Task: estimate the revPBE+D3 result for tetragonal Na<sub>3</sub>SbS<sub>4</sub> (P-42<sub>1</sub>c) (remark: the highest of several in any direction).
Answer: longitudinal optical phonon frequency at the Γ point 393 1/cm

Task: estimate the DFT (LDA) result for iridarsenite (IrAs2) (P21/c).
Answer: E<sub>f</sub> -0.51 eV/atom

Q: What does B3LYP give for Pb<sub>2</sub>O<sub>3</sub> (P2<sub>1</sub>/c)?
A: The calculated energy gap is 2.33 eV.

Q: What does r²SCAN+D4 give for trigonal Mg<sub>3</sub>Bi<sub>2</sub>?
A: The bulk modulus B<sub>0</sub> is 42 GPa.
As measured, it has a bulk modulus of 37 GPa (trigonal CaAl2Si2-type, 300 K, equation of state fit to powder XRD).

Q: What does HSE06+D3 give for monoclinic SmNbO<sub>4</sub>?
A: The E<sub>f</sub> is -3.29 eV/atom.

Task: estimate the AM05 result for columbite NiNb<sub>2</sub>O<sub>6</sub>.
Answer: cell parameter a 13.950 Å, unit-cell edge length b 5.656 Å and unit-cell edge length c 4.996 Å
Experimentally, NiNb2O6 (Pbcn) has a = 14.032, b = 5.687, c = 5.033 Å (diffraction, on the paper's own axes).

Task: estimate the r²SCAN0 result for Mg3Al2Si3O12 (Ia-3d).
Answer: NAC-corrected ω<sub>max</sub> at Γ 1103 1/cm

Task: estimate the DFT-HSE06 result for matlockite-type BiOCl.
Answer: NAC-corrected ω<sub>max</sub> at Γ 554 1/cm

Q: What does r²SCAN0 give for sillenite-type Bi<sub>12</sub>TiO<sub>20</sub>?
A: The calculated direct band gap is 5.04 eV.

Q: What does DFT-r2SCAN give for Be<sub>2</sub>SiO<sub>4</sub> (R-3)?
A: The energy required to separate the solid into free neutral atoms is 6.39 eV/atom.

Task: estimate the PBE0 result for beta-AgI (P6<sub>3</sub>mc) (r2SCAN+rVV10 optimized structure).
Answer: calculated energy gap 3.19 eV
In experiments on it, the band gap is 2.8 eV.

Task: estimate the rVV10 result for MgO (Fm-3m).
Answer: TO phonon frequency at Γ 369 1/cm
As measured, it has a zone-centre TO phonon of 398 cm⁻¹ (rock-salt).

Q: What does AM05 give for TlInP<sub>2</sub>Se<sub>6</sub> (P-1) (remark: it relaxed far from the starting structure)?
A: The mean atomic volume is 30.5 Å³/atom.
Measurements on it find a volume of 26.06 Å³/atom (175 K, diffraction).

Task: estimate the DFT-PBE result for Ba4Ga4SnSe12 (P-421c).
Answer: mean atomic volume 30.3 Å³/atom
Experimentally, it has a volume of 28.69 Å³/atom (153 K, diffraction).

Q: What does r²SCAN+D3, with HSE06's ε∞ give for CdCl2-type NiCl<sub>2</sub>?
A: The ε(0) is 5.2.

Q: What does BLYP give for rock-salt AgBr (Fm-3m)?
A: The elastic stiffness constant C<sub>33</sub> is 37.9 GPa, the elastic stiffness constant C<sub>44</sub> is 8.9 GPa and the elastic stiffness constant C<sub>66</sub> is 8.9 GPa.
As measured, it has a C44 of 7.2 GPa (bromyrite, single crystal, 299 K).

Q: What does DFT-HSE06 give for rock-salt LiBr?
A: The cell parameter a is 5.477 Å.
Measurements on it find a = 5.49 Å (NaCl structure, x-ray diffraction).

Q: What does DFT-HSE06 give for Ca<sub>12</sub>Al<sub>14</sub>O<sub>33</sub> (I-4)?
A: The mean atomic volume is 14.6 Å³/atom.

Task: estimate the HSE06+D3 result for NaInTe<sub>2</sub> (I4/mcm).
Answer: E<sub>f</sub> -0.71 eV/atom

Task: estimate the r²SCAN+D3 result for Ni<sub>31</sub>Si<sub>12</sub> (P321).
Answer: mean atomic volume 10.5 Å³/atom
Experiment gives Ni31Si12 (P321) a volume of 11.01 Å³/atom (diffraction).

Q: What does DFT-HSE06 give for huntite-type GdFe<sub>3</sub>(BO<sub>3</sub>)<sub>4</sub>?
A: The calculated energy gap is 3.77 eV.

Task: estimate the r²SCANh result for malayaite (CaSnSiO<sub>5</sub>).
Answer: calculated energy gap 5.24 eV

Q: What does vdW-DF3-opt2 give for triclinic CuWO4 (P-1)?
A: The E<sub>f</sub> is -1.75 eV/atom.
In the lab, it shows a formation enthalpy of -1105 kJ/mol (298 K).

Task: estimate the MS2 result for chalcopyrite AgInS2 (I-42d).
Answer: cell parameter a 5.890 Å and unit-cell edge length c 11.339 Å
Measurements on it find a = 5.828, c = 11.19 Å (chalcopyrite, L.T., 298 K).